Within QSGW with the vertex, TlSe-type TlInTe2 is found to have a quasiparticle band gap from QSGW including vertex corrections of 1.21 eV and a minimum direct band gap from QSGW with vertex corrections of 1.42 eV. Experiment gives TlInTe2 (I4/mcm) a band gap of 0.86 eV (indirect).
Within QSGW with the vertex, chalcopyrite AgInS2 (I-42d) is found to have a quasiparticle band gap from QSGW including vertex corrections of 1.76 eV and a minimum direct band gap from QSGW with vertex corrections of 1.76 eV. In the lab, it shows a band gap of 1.87 eV (tetragonal chalcopyrite) and a band gap of 1.87 eV (chalcopyrite, direct).
Within QSGW with the vertex, Na2W4O13 (P-1) is found to have a quasiparticle band gap from QSGW including vertex corrections of 5.88 eV and a minimum direct band gap from QSGW with vertex corrections of 5.92 eV.
GaSe (Pbca, orthorhombic) was studied in QSGW with the vertex, where its quasiparticle band gap from QSGW including vertex corrections equals 2.49 eV and its minimum direct band gap from QSGW with vertex corrections equals 2.63 eV. When GaSe (phase not stated) is measured, the band gap is 2.13 eV (low temperature, exciton energy plus binding energy, exciton spectroscopy) and the smallest direct gap is 2.13 eV (single crystal, 10 K, direct, at zone centre, n=1 exciton energy plus binding energy, excitonic reflection spectrum).
BiO2 (C2/c, monoclinic) was studied in QSGW with the vertex, where its quasiparticle band gap from QSGW including vertex corrections equals 2.76 eV and its minimum direct band gap from QSGW with vertex corrections equals 2.97 eV. In experiments on it, the optical gap is 2.0 eV (monoclinic, powder, UV-Vis diffuse reflectance) and the optical gap is 2.0 eV (at an unstated temperature).